First-principles data

We ran r2SCAN+D3(BJ) on ZnHfO3 (space group R-3) and found that its electron band mass is 0.41 mₑ.
We ran PBEsol on Al4N3P (space group Cm) (remark: doubtful: the gap is so narrow that the bands may be inverted) and found that its hole effective mass mh* harmonically averaged over directions is 0.388 mₑ.
We ran r2SCAN on CsKPdGe2 (space group P-6m2) and found that its lowest optical-branch frequency at the BZ center (negative for an imaginary mode) is 22.83 cm⁻¹.
When RbK2NaBr4 (space group P2/m) is calculated with rev-vdW-DF2, the ΔEf is -1.9 eV per atom.
We ran r2SCAN+D3(BJ)-ATM on YGaV2O8 (space group I-4) and found that its lowest optical-branch frequency at the BZ center (negative for an imaginary mode) is -78.13 cm⁻¹, its average electronic part of the relative permittivity is 5.372, its n∞ (orientational average) is 2.318 and its Δn (ne − no) is -0.183.
When SbAsP2 (space group Cm) is calculated with HSE06+D3(BJ) (remark: doubtful: it relaxed to a cell whose proportions differ from the given one's by over 8%), the ΔEf is 0.2 eV per atom.
When CsKLiBi (space group R3m) is calculated with r2SCAN+rVV10, the ΔEf is -0.5 eV per atom.
When silicon (space group Ia-3) (+1.5% uniaxial strain along [001]) is calculated with r2SCAN, the volume is 19 Å^3/atom. As measured, unstrained Si (Ia-3) has a volume of 18.26 Å³/atom (diffraction).
We ran HSE06+D3 on orthorhombic silicon disulfide (+3% uniaxial strain along [100]) and found that its longest Si bond length in the first coordination shell is 2.126 Å.
When Fr2LuAgI6 (space group Fm-3m) is calculated with PBEsol, the electron band mass is 0.21 mₑ.
When MgAl2Se4 (space group I-42m) is calculated with LDA, the total (electronic + ionic) dielectric constant is 8.
We ran CHGNet 0.3.0 (machine-learned potential) on fluorite-type CoSi2 (space group Fm-3m) (-3% uniaxial strain along [111], other dimensions held) and found that its E_strain is 7.989 meV per atom and its uniaxial stress (tension positive) is -7.332 GPa.
We ran GFN1-xTB (tight binding) on SnSi11 (space group P3m1) (on the lattice of GeSi11) and found that its theoretical electronic band gap is 0.0 eV.
We ran PET-OMat-S (machine-learned potential) on Cs2TlInTe2 (space group Pm) and found that its ΔEf is -0.7 eV per atom.
When Al4N2PSb (space group Cm) is calculated with r2SCAN, the volume is 16 Å^3/atom.
When Na2HgSiS3Se (space group Cm) (on the lattice of Ag2HgSiS3Se) is calculated with GW (G0W0@PBE), the theoretical direct band gap is 2.788 eV.